Computed values

Br2 H1 K1 (#140), (1 0 0) facet, d_slab = 10.9 Å / hybrid DFT (HSE06) / calculated minimum direct energy gap 5.604 eV
ordered Cd0.8Hg0.2Se (#119), (1 0 0) facet, d_slab = 4.3 Å / DFT (LDA) / calculated minimum direct energy gap 1.855 eV
ordered Ga0.25Al0.75P0.5Sb0.5 (#8), (0 1 0) facet, d_slab = 8.2 Å / HISS / calculated minimum direct energy gap 2.103 eV
In2 N4 Sc1 Y1 (#99), (1 1 0) facet, d_slab = 11.7 Å / HSE12s / calculated minimum direct energy gap 1.950 eV
bismuth telluride (Bi2Te3) (#62) / DFT (LDA) / calculated minimum direct energy gap 0.493 eV [experiment: Bi2Te3 (R-3m): smallest direct gap = 0.18 eV]
As2 B1 Ga1 (#156) / SCAN / calculated minimum direct energy gap 0.423 eV
M-yttrium tantalate (#15), (1 1 0) facet, d_slab = 9.5 Å / DFT (r2SCAN) / calculated minimum direct energy gap 4.475 eV [experiment: bulk YTaO4 (C2/c): optical gap = 5.0 eV (single crystal, absorption edge from Tauc plots of polarized transmittance)]
Bi1 Cu1 S2 (#43), (0 1 0) facet, d_slab = 9.7 Å / hybrid DFT (HSE06) (remark: doubtful: the cells may differ in a second way, such as a distortion that only some of them made, so their differences needn't come from the stated change) / calculated minimum direct energy gap 1.982 eV [experiment: bulk Bi1 Cu1 S2 (Pnma): band gap = 1.65 eV (approximate value)]
Tl2ZnSiTe4 (I-42m), (100) surface, 16.7 Å film / hybrid DFT (HSE06) / calculated minimum direct energy gap 1.212 eV
Ga2TeSe (Pnma), sheet, 1 layer / HISS+SOC / calculated minimum direct energy gap 2.516 eV [experiment: GaTe0.5Se0.5 (alloy, monoclinic, C2/m): band gap = 1.8 eV (nanostructure, photoluminescence)]
GeS (P3m1), sheet, 1 layer / HSEsol / calculated minimum direct energy gap 3.449 eV [experiment: bulk GeS (Pnma): smallest direct gap = 1.59 eV (single crystal, 295 K, photoreflectance)]
NaBaAgSnSe4 (I-4), (100) surface, 3.7 Å film / r2SCAN+SOC / calculated minimum direct energy gap 2.259 eV